Calculated properties

At the PET-MAD-S 1.6 (machine-learned potential) level, Tl2H2I3Br (space group Fmm2) (-1% biaxial strain in the (001) plane) shows a volume of 32 Å³/atom.
According to r2SCAN+D3(BJ), ZnBr<sub>2</sub> (zinc bromide) (space group P4<sub>2</sub>/nmc, tetragonal) has a volume of 28 Å³/atom. Measurements on ZnBr2 (I41/acd) find a volume of 29.42 Å³/atom (diffraction).
At the rev-vdW-DF2 level, Sr<sub>2</sub>Pt<sub>2</sub>Cd (space group Immm, orthorhombic) shows a volume of 25 Å³/atom. In experiments on Sr2Pt2Cd (Immm), the volume is 24.86 Å³/atom (293 K, diffraction).
At the PBEsol level, TiO (titanium monoxide) (space group P-62m, hexagonal) shows a volume of 10 Å³/atom. As measured, TiO (Fm-3m) has a volume of 9.11 Å³/atom (diffraction).
At the HSE06 level, ordered LaZn<sub>0.5</sub>Cd<sub>1.5</sub> (space group P-6m2, hexagonal) shows a volume of 26 Å³/atom.
At the PET-MAD-S 1.6 (machine-learned potential) level, matlockite-type PbFBr shows a volume of 23 Å³/atom. Measurements on it find a volume of 22.10 Å³/atom (diffraction).
At the HSE06 level, ScPt<sub>2</sub>Zn<sub>3</sub> (space group P6/mmm, hexagonal) shows a volume of 16 Å³/atom.
According to r2SCAN, PtAg (space group P6<sub>3</sub>/mmc, hexagonal) has a volume of 16 Å³/atom.
According to r2SCAN, Bi<sub>2</sub>TlO<sub>4</sub>F (space group C2/m, monoclinic) has a volume of 15 Å³/atom.
At the PBEsol level, AgInS<sub>2</sub> (silver indium sulfide) (space group C2/m, monoclinic) (remark: doubtful: it relaxed to a cell whose proportions differ from the given one's by over 8%) shows a volume of 24 Å³/atom. When AgInS2 (R-3m) is measured, the volume is 19.76 Å³/atom (diffraction).
At the HSE06+D3(BJ) level, ZrTiTe4 (space group P2/m) shows a volume of 26 Å³/atom.
According to r2SCAN, Mg<sub>2</sub>SnO<sub>4</sub> (magnesium orthostannate) (space group Pbam, orthorhombic) has a volume of 11 Å³/atom.
At the r2SCAN+SOC level, BaRh2Cu3 (space group P6/mmm) shows a volume of 17 Å³/atom.
At the WC level, ordered Mg<sub>0.5</sub>Cd<sub>0.5</sub>Se (space group P-4m2, tetragonal) shows a volume of 27 Å³/atom.
According to HSE06+D3(BJ), α-oxygen (O) has a volume of 19 Å³/atom.
At the SevenNet-0 (machine-learned potential) level, ScPdZn (space group Cmcm, orthorhombic) shows a volume of 17 Å³/atom.
According to MACE-MPA-0 (machine-learned potential), BeZn<sub>4</sub>Se<sub>2</sub>Te<sub>3</sub> (space group Cm, monoclinic) (at 2 GPa) has a volume of 25 Å³/atom.
At the PBEsol level, ScMo<sub>5</sub> (space group C2/m, monoclinic) (at 3 GPa) shows a volume of 16 Å³/atom.
At the PBEsol level, Hg<sub>3</sub>Se<sub>2</sub>Te (space group Cm, monoclinic) shows a volume of 31 Å³/atom.
At the r2SCAN level, Mg<sub>3</sub>N<sub>2</sub> (magnesium nitride) (space group R-3c, rhombohedral) shows a volume of 12 Å³/atom.
At the SCAN0 level, Li<sub>2</sub>AcGaSe<sub>3</sub>S (space group Cm, monoclinic) shows a volume of 23 Å³/atom.
According to MACE-MPA-0 (machine-learned potential), MgAl2SiO6 (space group R-3) has a volume of 9 Å³/atom.
At the HSE06 level, kesterite-type Cu<sub>2</sub>MnGeS<sub>4</sub> shows a volume of 19 Å³/atom.
At the OFR2 level, BaHfIrAl (space group F-43m, cubic) shows a volume of 20 Å³/atom.
According to LDA, nine-layer rhombohedral barium ruthenate has a volume of 13 Å³/atom. Measurements on it find a volume of 13.78 Å³/atom (diffraction).
According to r2SCAN, ordered Sn<sub>0.375</sub>Si<sub>0.125</sub>Ge<sub>0.5</sub> (space group Pmm2, orthorhombic) (at 3 GPa) has a volume of 26 Å³/atom.
At the r2SCAN level, Cd<sub>2</sub>ZnSeS<sub>2</sub> (space group Cmc2<sub>1</sub>, orthorhombic) shows a volume of 24 Å³/atom.
According to r2SCAN-L, MgZn<sub>2</sub>O<sub>3</sub> (space group I4/mmm, tetragonal) has a volume of 10 Å³/atom.
At the HSE06 level, YBC (space group P-6m2, hexagonal) shows a volume of 10 Å³/atom.
At the r2SCAN level, ordered Ge<sub>0.5</sub>Si<sub>0.5</sub>O<sub>2</sub> (space group C222<sub>1</sub>, orthorhombic) shows a volume of 14 Å³/atom.
According to SevenNet-l3i5 (machine-learned potential), AgBiO<sub>2</sub> (space group C2/m, monoclinic) has a volume of 19 Å³/atom.
At the r2SCAN+SOC level, CdHfAs<sub>2</sub> (space group R-3m, rhombohedral) shows a volume of 22 Å³/atom.